{"compound": "ZnN6", "space_group": "C2, no. 5", "system": "Au at the Zn position, 12.5% Au", "method": "PBEsol", "remark": "doubtful: the cell isn't fully relaxed", "theoretical largest Eg near the Fermi energy [eV]": 2.194, "theoretical E_gap (HOMO-LUMO) [eV]": 0.288}
{"compound": "2H beta-GaSe", "system": "Li at the Ga position, 1 in 16", "method": "HSE06+D3(BJ)", "theoretical largest Eg near the Fermi energy [eV]": 0.794, "experimental value": "undoped GaSe (P63/mmc): band gap = 2.0 eV"}
{"compound": "rhombohedral KNbO3", "system": "H at the O position, 1 in 21", "method": "HSE06", "theoretical largest Eg near the Fermi energy [eV]": 2.872, "theoretical E_gap (HOMO-LUMO) [eV]": 0.000}
{"compound": "2H delafossite AgAlO2", "system": "Pt at the Al position, 1 in 8", "method": "BLYP", "theoretical largest Eg near the Fermi energy [eV]": 1.163, "theoretical E_gap (HOMO-LUMO) [eV]": 0.000, "experimental value": "undoped AgAlO2 (Pna21): band gap = 2.95 eV (powder)"}
{"compound": "NaBaGaF6", "space_group": "P312, no. 149", "method": "r2SCAN+rVV10", "theoretical largest Eg near the Fermi energy [eV]": 7.053, "theoretical E_gap (HOMO-LUMO) [eV]": 7.053}
{"compound": "Hg4SiSe6", "space_group": "Cc, no. 9", "method": "HSE06", "theoretical largest Eg near the Fermi energy [eV]": 0.773, "theoretical E_gap (HOMO-LUMO) [eV]": 0.773}
{"compound": "In3Al2NP4", "space_group": "Cm, no. 8", "method": "r2SCAN", "theoretical largest Eg near the Fermi energy [eV]": 0.877, "theoretical E_gap (HOMO-LUMO) [eV]": 0.877}
{"compound": "Bi3InSb2Te9", "system": "sheet", "method": "HSE06", "theoretical largest Eg near the Fermi energy [eV]": 1.065, "theoretical E_gap (HOMO-LUMO) [eV]": 1.065}
{"compound": "In4AlAs5", "space_group": "I-4", "system": "Hg substituting for In, 1 in 16", "method": "HSE06", "remark": "doubtful: the k-mesh, or the interpolation on it, may be too coarse", "theoretical largest Eg near the Fermi energy [eV]": 0.720}
{"compound": "K3OBr", "space_group": "Pm-3m, no. 221", "method": "r2SCAN+rVV10+SOC", "theoretical largest Eg near the Fermi energy [eV]": 1.308, "theoretical E_gap (HOMO-LUMO) [eV]": 1.308}
{"compound": "Mg3Cd4ZnO8", "space_group": "Pmm2, no. 25", "system": "neutral vacant O site (next to 1 Cd and 5 Mg), 32-atom cell", "method": "HISS", "theoretical largest Eg near the Fermi energy [eV]": 1.168, "theoretical E_gap (HOMO-LUMO) [eV]": 1.168}
{"compound": "Bi2O2Se", "space_group": "I4/mmm", "method": "DD-r2SCANH", "theoretical largest Eg near the Fermi energy [eV]": 1.238, "theoretical E_gap (HOMO-LUMO) [eV]": 1.238}
{"compound": "MgPd3O6", "space_group": "Cmmm, no. 65", "system": "neutral vacant O site (3-fold site), 40-atom cell", "method": "HSE06", "theoretical largest Eg near the Fermi energy [eV]": 0.802, "theoretical E_gap (HOMO-LUMO) [eV]": 0.802}
{"compound": "LiCu3TiTe4", "space_group": "P-43m", "method": "r2SCAN", "theoretical largest Eg near the Fermi energy [eV]": 1.187, "theoretical E_gap (HOMO-LUMO) [eV]": 1.187, "experimental value": "band gap = 1.34 eV (powder, diffuse reflectance)"}
{"compound": "K2AgCoH6", "space_group": "P-3m1, no. 164", "system": "neutral antisite Ag on the K sublattice, 30-atom cell", "method": "HSE12", "theoretical largest Eg near the Fermi energy [eV]": 3.496, "theoretical E_gap (HOMO-LUMO) [eV]": 3.496}
{"compound": "CdHgSSe", "space_group": "Pm", "system": "Mg substituting for Cd (site 1 of 2), 1 in 8", "method": "evGW0@r2SCAN", "remark": "doubtful: the k-mesh, or the interpolation on it, may be too coarse", "theoretical largest Eg near the Fermi energy [eV]": 0.534, "theoretical E_gap (HOMO-LUMO) [eV]": 0.534}